Simulation summary

r2SCAN meta-GGA predicts that a (01-12) slab of K7NaSn8O12 (R3, rhombohedral) has a surface energy γ of 0.52 J m-2.
OFR2 predicts that Mg2Zr3N5 (C2/m) has a mass per unit volume of 5.72 g/cm^3 and a DOS at the Fermi level of 0.16 per eV per atom.
r2SCAN meta-GGA gives Cr3Ru2InGe (P4/nmm, tetragonal) (remark: the magnetic order is undecided) a maximum magnetic moment on an individual atom of 2.33 μB, a J_s of 0.00 T, a magnitude of the spin polarization at the Fermi level of 0.00 % and an energy of the lowest non-ferromagnetic order relative to the ferromagnetic state of -95 meV per magnetic atom.
r2SCAN meta-GGA predicts that a (10-13) slab of LiPtSb2 (P-3m1, trigonal) has a surface energy γ of 0.61 J m-2.
r2SCAN meta-GGA predicts that RbScO2 (I-42d) has a mass per unit volume of 3.55 g/cm^3, a formation energy with respect to competing phases of 26 meV per atom and a cohesive energy of the solid of 5.52 eV per atom.
DD-r²SCANH with spin-orbit coupling gives AsSeS (C2, monoclinic) a bandgap difference (lowest direct − fundamental, DD-r2SCANH) of 0.21 eV.
r2SCAN meta-GGA gives Mn5GaSi (P4/nmm) an E_f of -0.20 eV per atom.
r²SCAN+rVV10 predicts that Ru2HfSi (Fm-3m, cubic) has a K_0 of 253 GPa.
r²SCAN+rVV10 gives MoTe2O7 (Pmn21, orthorhombic) an atomic volume of 15.4 Å^3/atom. Measurements on MoTe2O7 (P21/c) find a volume of 14.51 Å³/atom (diffraction).
r²SCAN+rVV10 predicts that a (0001) slab of ScSiSe3 (R-3, rhombohedral) has a surface energy γ of 0.14 J m-2.
HSE06 hybrid DFT gives delafossite AgAlO2 (R-3m) a calculated E_g (direct) of 4.16 eV and a calculated band gap including spin-orbit coupling of 2.80 eV. Experimentally, it has an optical gap of 3.6 eV (powder, diffuse reflectance).
r2SCAN meta-GGA gives W3Ni4Pt2 (C2/m, monoclinic) an atomic volume of 13.2 Å^3/atom.
r2SCAN meta-GGA predicts that the (0001) surface of Lu2C (P-3m1) has a vacuum work function of 3.75 eV.
r2SCAN meta-GGA predicts that the (010) surface of Ca7CdZn16Sb16 (C2/m) has a surface energy γ of 0.50 J m-2.
r²SCAN+rVV10 gives a (010) slab of CsNb3O6 (Cm, monoclinic) a surface energy γ of 0.85 J m-2.
r2SCAN meta-GGA predicts that Ba2InNb3O10 (Amm2, orthorhombic) has an E_f of -2.88 eV per atom.
HSE06 hybrid DFT gives Zn3Al2Sn3As8 (I-43m, cubic) a calculated E_g (direct) of 0.92 eV.
r2SCAN meta-GGA gives the (110) surface of Ta2NbCo3Si3 (Pnma) (no spin) a vacuum work function of 4.54 eV.
r2SCAN meta-GGA gives ScPaHf23Si7O64 (P1) a calculated electronic band gap of 3.47 eV.
r²SCAN+rVV10 predicts that HgCdP4 (P21/c, monoclinic) has a calculated electronic band gap of 0.48 eV.
r²SCAN+rVV10 predicts that Ag12Cd6Sn4MoSiTe12Se12 (C2, monoclinic) has an E_f of -0.26 eV per atom.
GGA-PBEsol predicts that Na2SiO3 (Cmc21, orthorhombic) has a net magnetization of 0.00 Bohr magnetons per atom.
r2SCAN meta-GGA predicts that BaIrZn (P4/nmm, tetragonal) has a K_0 of 44 GPa.
HSE06+D3 predicts that ScP (F-43m) has an atomic volume of 24.9 Å^3/atom. As measured, ScP (Fm-3m) has a volume of 18.74 Å³/atom (diffraction).
r²SCANh gives Mg5Cd7Sn12As24 (C2, monoclinic) a calculated electronic band gap of 0.88 eV.
RPBE gives a (80-1) slab of Cu4Mg4NiO9 (C2/m, monoclinic) (slab: large) (remark: relaxed again to a volume 9% larger than its try's) a RPBE-calculated adsorption energy E_ads for OH of 0.96 eV.
evGW0 predicts that Ta4Pt4In3Ga (P-43m, cubic) has a calculated electronic band gap of 1.45 eV.
r²SCAN+U+rVV10 predicts that the (010) surface of LiCuO2 (Pmmn) has an ionization energy of 6.43 eV.
HSE06 hybrid DFT predicts that a neutral O monovacancy (VO) in CsNbTeO6 (P312, trigonal) (oxygen-rich environment) has an E_f of 1.88 eV.
r2SCAN meta-GGA gives CaZrO3 (R-3, rhombohedral) a mass per unit volume of 4.36 g/cm^3, a formation energy with respect to competing phases of 17 meV per atom and a cohesive energy of the solid of 6.84 eV per atom. In experiments on CaZrO3 (perovskite type, Pnma), the density is 4.621 g/cm³ (X-ray cell volume).
RPBE predicts that a (102) slab of Ag2CuSbSe4 (I-42m, tetragonal) (remark: relaxed again to a volume 10% larger than its try's) has an E_ad of H using RPBE of -0.27 eV, a RPBE-calculated adsorption energy E_ads for CO of -0.52 eV and a ΔE_H* − ΔE_CO* from RPBE of 0.25 eV.
r2SCAN meta-GGA predicts that Ti18Al5Sb6N9 (Cm, monoclinic) (remark: the magnetic order is undecided) has a maximum magnetic moment on an individual atom of 0.15 μB, a J_s of 0.01 T and a magnitude of the spin polarization at the Fermi level of 4 %.